Computed values

LiH$_3$O$_2$ (space group C2/m), ε$_{biax}$ = +0.75% in the (001) plane
functional: LDA
computed band gap: 4.79 eV

HgInTeI (space group P3m1), ε$_{biax}$ = +1.6% in the (0001) plane
functional: r2SCAN+D3(BJ)
computed band gap: 0.87 eV

Zn$_6$S$_5$Te (space group C2)
functional: PBEsol
computed band gap: 1.61 eV

ScSb$_3$Se$_6$ (space group R$\bar{3}$m), ε$_{biax}$ = -0.5% in the (0001) plane
functional: rev-vdW-DF2
remark: doubtful: the gap is so narrow that the bands may be crossed or inverted
computed band gap: 0.06 eV

Cd4Hg2SeSTe4 (space group C222), +1% biaxial strain in the (001) plane, other dimensions held
functional: CAM-B3LYP
computed band gap: 3.07 eV

RaAs$_2$O$_6$ (space group P$\bar{3}$1m), +2.4% uniaxial deformation along [1$\bar{1}$00], cell otherwise fixed
functional: HSE06
computed band gap: 4.89 eV

SrCd5Se6 (space group C2/m)
functional: vdW-DF2
computed band gap: 0.55 eV

HfMoZr$_4$N$_6$ (space group Pm), +2.4% uniaxial deformation along [001], cell otherwise fixed
functional: PBEsol+DMFT
computed band gap: 0.00 eV

Ru2NiAl (space group Fm-3m)
functional: HSE06
computed band gap: 0.00 eV

KLiNb$_2$S$_6$ (space group R3), ε$_{biax}$ = +3% in the (10$\bar{1}$0) plane
functional: MN15
computed band gap: 3.50 eV

Si3Ge5O16 (space group P1)
functional: HSE12
computed band gap: 6.48 eV

BaAgAsS$_4$ (space group I$\bar{4}$)
functional: HSE06
computed band gap: 3.03 eV

Nb$_2$CSe$_2$ (space group R$\bar{3}$m), ε$_{biax}$ = -2% in the (0001) plane
functional: rev-vdW-DF2
computed band gap: 0.00 eV

Ti$_3$V$_2$N$_4$ (space group C2/m), under 4 GPa pressure
functional: PBEsol
computed band gap: 0.00 eV

CoPdNi$_2$Si$_4$ (space group Pm)
functional: HSE06
computed band gap: 0.00 eV

LiAlSiGeO$_6$ (space group P2), ε$_{biax}$ = +0.5% in the (010) plane
functional: GW (G0W0 from HSE06)
computed band gap: 7.98 eV

La$_2$Pd$_2$O$_7$ (space group Fd$\bar{3}$m)
functional: HISS
computed band gap: 2.89 eV

SnCN$_2$ (space group R$\bar{3}$m), with the lattice vectors of ZnCN$_2$
functional: HSE06
computed band gap: 0.00 eV

PtCo3Ni (space group R3m), -1.5% uniaxial strain along [010]
functional: HSE06
remark: doubtful: the cell isn't fully relaxed
computed band gap: 0.00 eV

LaCuOTe (space group P4/nmm)
functional: evGW@r2SCAN
computed band gap: 3.01 eV
experimental value: band gap = 2.31 eV (293 K, optical absorption edge)

hexagonal YSi$_2$, +2% uniaxial deformation along [0001], cell otherwise fixed
functional: mBEEF
computed band gap: 0.00 eV
experimental value: unstrained YSi2 (phase not stated): band gap = 0 eV (metallic, no gap)

Sn$_4$H$_8$N$_2$S$_2$ (space group C2/c), +2% (001) biaxial strain, out-of-plane dimension fixed
functional: HSE06
computed band gap: 2.65 eV

Hf$_2$WV$_2$Se$_{10}$ (space group P$\bar{3}$m1)
functional: LDA
computed band gap: 0.00 eV

SnAl$_2$GeP$_4$ (space group Fmm2)
functional: r2SCAN
computed band gap: 0.00 eV

Co$_4$CuSe$_8$ (space group F$\bar{4}$3m), +1.2% [001] uniaxial strain
functional: PBEsol
computed band gap: 0.00 eV

Ni$_2$AlB$_2$ (space group Cmmm)
functional: HSE06
computed band gap: 0.00 eV

chalcopyrite CdSnAs2 (space group I-42d), +3% biaxial strain in the (001) plane, other dimensions held
functional: HSE06
computed band gap: 0.00 eV
experimental value: unstrained CdSnAs2 (I-42d): band gap = 0.26 eV

HfPd$_2$Cu (space group Pmmn)
functional: r2SCAN
computed band gap: 0.00 eV

InGa$_3$PBi$_3$ (space group Pmm2)
functional: SCAN
computed band gap: 0.00 eV

GaBiTa$_2$O$_8$ (space group Cm)
functional: HSE06
computed band gap: 3.94 eV

SiSn (space group F-43m)
functional: B3LYP
computed band gap: 1.50 eV

Zr$_4$NiPd$_3$Sb$_4$ (space group Fmm2)
functional: optB88-vdW
computed band gap: 0.00 eV